Simulation summary

With DFT (PBEsol), we obtain for TiN (P63/mmc) (+1% uniaxial strain along [11-20]) a cell volume per atom of 9.7 Å^3/atom. In experiments on unstrained TiN (Fm-3m), the volume is 9.49 Å³/atom (diffraction). With PET-OMat-S (machine-learned potential), we obtain for MoHfCN (P3m1) ((0001) plane strained biaxially by +1.5%) a cell volume per atom of 11.2 Å^3/atom.